Computed values

- ordered BaZr0.5Ti0.5O3 in Fm-3m, No. 225, ε_biax = +3% in the (001) plane: GGA-PBEsol calculated band gap 2.1 eV [experiment: unstrained BaZr0.5Ti0.5O3 (alloy, Pm-3m): band gap 3.3 eV (diffuse reflectance)]
- MnFe2Au in Pmm2, No. 25: GGA-PBE (remark: not the ground state) calculated band gap 0.0 eV
- ordered Hg0.2Zn0.8S0.6Se0.4 in R3m, No. 160: r²SCAN calculated band gap 0.7 eV
- ordered In0.75Ga0.25As0.5Sb0.5 in R3m, No. 160: GGA-PBEsol calculated band gap 0.0 eV